Computed values

| Formula | Symmetry | System | Functional | Remark | Mean atomic volume [Å³/atom] | experiment |
|---|---|---|---|---|---|---|
| Tl3TaSe4 (thallium tantalum selenide) | I-43m, No. 217 | - | PET-OMat-S (machine-learned potential) | - | 32.9 | - |
| PtSe2 (platinum diselenide) | Pa-3, No. 205 | under an applied pressure of 3 GPa | SevenNet-l3i5 (machine-learned potential) | - | 20.0 | PtSe2 (P-3m1) at ambient pressure: volume 20.18 Å³/atom (diffraction) |
| HfSnO4 | I41/amd, No. 141 | - | DFT (PBEsol) | - | 12.8 | - |
| Pt3NiGeSi3 | Pm, No. 6 | - | DFT (r2SCAN) | - | 14.7 | - |
| AlBNAs | P-6m2 | at 1.5 GPa | DFT-LDA | - | 14.2 | - |
| PtCoSi4 | R-3m, No. 166 | - | PET-OMat-S (machine-learned potential) | - | 14.5 | - |
| TiPtSi2 | Pmn21, No. 31 | ε_biax = +1.5% in the (001) plane | DFT (PBE) | - | 14.9 | - |
| BaCaHf2O6 | P4/mmm, No. 123 | - | MACE-MPA-0 (machine-learned potential) | - | 14.3 | - |
| VMnAs | P4/nmm, No. 129 | ε_biax = +2.25% in the (100) plane | DFT (PBEsol) | doubtful: the cells may differ in a second way, such as a distortion that only some of them made, so their differences needn't come from the stated change | 13.5 | unstrained VMnAs (P4/nmm): volume 14.97 Å³/atom (diffraction) |
| YGa2 | P6/mmm | - | rSCAN | - | 20.8 | volume 21.10 Å³/atom (diffraction) |
| ZrRuN2 | P-6m2, No. 187 | - | MACE-MPA-0 (machine-learned potential) | - | 11.0 | - |
| Ge2SSe | R-3m, No. 166 | under an applied pressure of 0.5 GPa | DFT (PBE) | - | 21.7 | - |